First-principles data

SevenNet-l3i5 (machine-learned potential) predicts that PbBeS2 [R-3m] (at 1.5 GPa) has a cell volume per atom of 18.2 Å^3/atom. MS1 gives CoNi3Se2S2 [Cmm2] a computed energy gap of 0.00 eV. r2SCAN predicts that LiBrF6 [R-3m, No. 166] has an effective mass of electrons of 2.57 m_e. PBEsol predicts that PdNiCa2O6 [R-3, No. 148] (R-3 order with 0% unlike pairs) has a formation energy of -1.61 eV/atom. PBEsol gives GaSb [P2/m, No. 10] a formation energy of 0.09 eV/atom. Experiment gives GaSb (F-43m) a formation enthalpy of -41.9 kJ/mol. HSE06 predicts that Cs2ZnSi [Cmcm] has a formation energy of 0.00 eV/atom. MACE-MPA-0 (machine-learned potential) gives GaAlCu2O4 [P-6m2, No. 187] a cell volume per atom of 10.9 Å^3/atom. PET-OMat-S (machine-learned potential) gives Al3Fe3Si [R-3m, No. 166] an incompressibility of 169 GPa. HSE06 predicts that monoclinic Ag2CO3 (-1% uniaxial strain along [001]) has a first-shell Ag bond distance (max.) of 2.458 Å. HSEsol predicts that Bi2CdMgNaCs [Pmm2, No. 25] has a computed E_g (direct) of 0.259 eV. rVV10 gives C4N5O3 [P-1, No. 2] (at 4.5 GPa) a cell volume per atom of 9.9 Å^3/atom. LDA gives BiMnAsO5 [P-1, No. 2] a net spin moment of 0.00 μB per atom. r2SCAN+D3(BJ) gives TaS2 [P4_2/mnm, No. 136] a lattice constant a of 5.976 Å, a c-axis length of 3.343 Å, a ρ of 6.816 g cm⁻³, a ⟨d_NN⟩ of 2.411 Å and a minimum pair distance r_min around Ta sites of 2.411 Å. Experimentally, TaS2 (trigonal) has a density of 7.16 g/cm³ (powder, x-ray diffraction). r2SCAN+D3(BJ) predicts that C10H18Br2N4S2Sn [P-1, No. 2] has a formation energy of -0.22 eV/atom. MACE-MPA-0 (machine-learned potential) predicts that Pt2Sn3 [P63/mmc] has a cell volume per atom of 22.2 Å^3/atom. When it is measured, the volume is 21.08 Å³/atom (diffraction). PBEsol gives ZnGaMn4 [Cmmm, No. 65] a cell volume per atom of 11.3 Å^3/atom. rVV10 predicts that CoFe7 [Fm-3m, No. 225] (remark: doubtful: it includes the strain energy of another functional's geometry) has a formation energy of 0.15 eV/atom. HSE03 gives In3MgCa3Sr [R3m, No. 160] (R3m order with 50% unlike pairs) a density of states within about 0.4 eV of the Fermi energy of 0.451 states/eV per atom. PBEsol gives ScMnRuGe2 [I-4m2] (on the lattice of YMnRuGe2) a net spin moment of 0.55 μB per atom. HSE06 predicts that hcp Fe [P63/mmc] (+2.4% shear strain between [11-20] and [1-100]) has a computed energy gap of 0.00 eV. Experiment gives unstrained Fe (phase not stated) a band gap of 0 eV (a metal, no gap). WC gives HfO2 [Pa-3, No. 205] a computed energy gap of 3.82 eV. In experiments on HfO2 (phase not stated), the band gap is 5.6 eV. SOGGA gives Pb4SbAsBr2 [I-4m2, No. 119] a cell volume per atom of 30.8 Å^3/atom. PBEsol+DMFT gives Cr2BaO4 [Imma, No. 74] (remark: not the ground state) a largest long-lived d-shell local moment in the paramagnetic state of 2.971 μ_B and a max. instantaneous d moment of 3.103 μ_B. LDA gives C1b MnNiSb (+2.25% biaxial strain in the (001) plane) a computed energy gap of 0.00 eV. Experimentally, unstrained MnNiSb (C1_b half-Heusler, F-43m) has a band gap of 0 eV (metallic, no gap).